compound, space group, case, theory, remark, result, observed
Sc5AsSe4, "Immm, No. 71", -, r2SCAN+rVV10, -, G 51 GPa; Young modulus 129 GPa, -
SnHgCuAgTe4, "I-4, No. 82", S_{i} defect, "the study of a defect (r2SCAN, against HSE06's band edges)", -, "defect formation energy at mid-gap under the most favorable growth conditions 1.56 eV; ΔE_f of the interstitial (E_F at mid-gap, μ of the pure element) 1.05 eV", -
VAl7La24O48, "Cm, No. 8", -, hybrid DFT (HSE06), -, volumetric mass density 5.80 g/cc; energy relative to competing phases 25 meV/atom, -
portlandite (calcium dihydroxide), -, (0001) slab, r2SCAN+rVV10, -, IP 5.11 eV, -
Ga3O3N, "Ima2, No. 46", -, hybrid DFT (HSE06), -, calculated band gap 2.56 eV, -
LaBN2, R-3c, "neutral N vacancy, N-rich", DFT (r2SCAN), -, ΔE_f 4.48 eV, -
SnCuLa3S7, "P63, No. 173", (10-11) slab, DFT (r2SCAN), may be polar, surface energy 0.67 J m⁻², -
Th2Pd, I4/mcm, -, r2SCAN+rVV10, -, volume 26.2 A^3/atom, volume 26.55 Å³/atom (diffraction)
PtCaSi, "P213, No. 198", (211) slab, DFT (r2SCAN), -, surface energy 1.26 J m⁻², -
CsCu3O2, P-3m1, -, hybrid DFT (HSE06), -, calculated band gap 2.79 eV, -
AlGa4Ir, "I4/mcm, No. 140", -, DFT (r2SCAN), -, B_0 111 GPa, -
Ca3Ga3Si2, Cmcm, -, DFT (r2SCAN), -, volumetric mass density 3.68 g/cc; energy relative to competing phases 106 meV/atom; energy of cohesion 3.49 eV per atom; total DOS at the Fermi energy 0.38 per eV per atom, -